Calculated properties

Within DFT-r2SCAN, BeZnO2 (Pna21, orthorhombic) (temperature: 300) is found to have a κL,c(300 K) from DFT (r2SCAN) + phonon BTE of 24.23 W m⁻¹ K⁻¹.
RbZnAuS2 (Cccm) (temperature: 300) was studied in DFT-r2SCAN, where its κL,c(300 K) from DFT (r2SCAN) + phonon BTE equals 1.15 W m⁻¹ K⁻¹.
andalusite (Al2SiO5) (temperature: 300) was studied in DFT-r2SCAN, where its κL,c(300 K) from DFT (r2SCAN) + phonon BTE equals 14.28 W m⁻¹ K⁻¹. As measured, it has a thermal conductivity of 6.57 W/(m K) (polycrystal, 303 K, steady-state).
Within DFT-r2SCAN, Mg2Ge3O8 (P4332, cubic) (temperature: 300) is found to have a κL,c(300 K) from DFT (r2SCAN) + phonon BTE of 12.28 W m⁻¹ K⁻¹.
ordered Mg0.75Zn0.25Te (I-42m, tetragonal) (temperature: 300) was studied in DFT-r2SCAN, where its κL,c(300 K) from DFT (r2SCAN) + phonon BTE equals 11.90 W m⁻¹ K⁻¹.
PtRb2O2 (Immm, orthorhombic) (temperature: 300) was studied in DFT-r2SCAN, where its κL,c(300 K) from DFT (r2SCAN) + phonon BTE equals 1.43 W m⁻¹ K⁻¹.
Within DFT-r2SCAN, ordered Mg0.4Cd0.2Zn0.4S (Cmc21, orthorhombic) (temperature: 300, grain: 20) is found to have a κL,c(300 K) from DFT (r2SCAN) + phonon BTE of 9.23 W m⁻¹ K⁻¹.
ZnCu2SiTe2Se2 (C2, monoclinic) (temperature: 300) was studied in DFT-r2SCAN, where its κL,c(300 K) from DFT (r2SCAN) + phonon BTE equals 3.64 W m⁻¹ K⁻¹.
Within DFT-r2SCAN, sodium plumbate (Na2PbO3) (C2/c, monoclinic) (temperature: 300) is found to have a κL,c(300 K) from DFT (r2SCAN) + phonon BTE of 3.97 W m⁻¹ K⁻¹.
Within r2SCAN+rVV10, ordered Mg0.5Cd0.25Zn0.25S (Pmn21, orthorhombic) (temperature: 300) is found to have a κL,c(300 K) from DFT (r2SCAN) + phonon BTE of 7.81 W m⁻¹ K⁻¹.
CdGa4Sb4Se (Cm) (temperature: 300) was studied in DFT-r2SCAN, where its κL,c(300 K) from DFT (r2SCAN) + phonon BTE equals 8.69 W m⁻¹ K⁻¹.
Zn2SiTe4 (I-4) (temperature: 300) was studied in DFT-r2SCAN, where its κL,c(300 K) from DFT (r2SCAN) + phonon BTE equals 4.20 W m⁻¹ K⁻¹.